crystal; space group; system; functional; remark; result; experiment
molybdenum trioxide; Pna2_1, #33; -; LDA; -; "a-axis length 5.447 Å; lattice constant b 5.295 Å; c 7.151 Å; crystal density 4.636 g/cm³; mean nearest-neighbour distance 1.771 Å; shortest Mo–X distance (X in the first shell) 1.743 Å"; MoO3 (molybdite, orthorhombic, Pnma): density 4.692 g/cm³ (294 K)
rock-salt potassium chloride; Fm-3m, #225; 2 GPa; PW91; without LO-TO splitting; ω_max(Γ) 161 cm-1; KCl (Fm-3m) at ambient pressure: highest zone-centre phonon 145.4 cm⁻¹
Ca1 N1 Sb1 Zn2; Pmmm, #47; 3 GPa; revTPSS; -; near-Fermi-level density of states (DOS, window half-width ≈ 0.2 eV) 0.276 states/eV per atom; -
Co1 Ni1 Ru1 Si6; P3m1, #156; 15 GPa; PBE; -; volume 12.8 Å³/atom; -
As1 B4 N2 P1; P-42m, #111; -; vdW-DF-cx; -; volume 9.2 Å³/atom; -
ordered Sn0.75Ge0.25O2; Pmm2, #25; -; revTPSS; doubtful: it includes the strain energy of another functional's geometry; E_form -1.74 eV per atom; -
ordered Hg0.5Zn0.5Se; P3m1, #156; uniaxially strained by +1.2% along [1-100]; Stillinger-Weber (force field); -; "elastic strain energy 0.820 meV/atom; axial stress under uniaxial loading (tensile positive) 0.884 GPa"; -
La4PdCuO8; C2/m; -; MACE-MPA-0 (machine-learned potential); -; min. optical phonon freq. at Γ (imag. as negative) -186.4 cm-1; -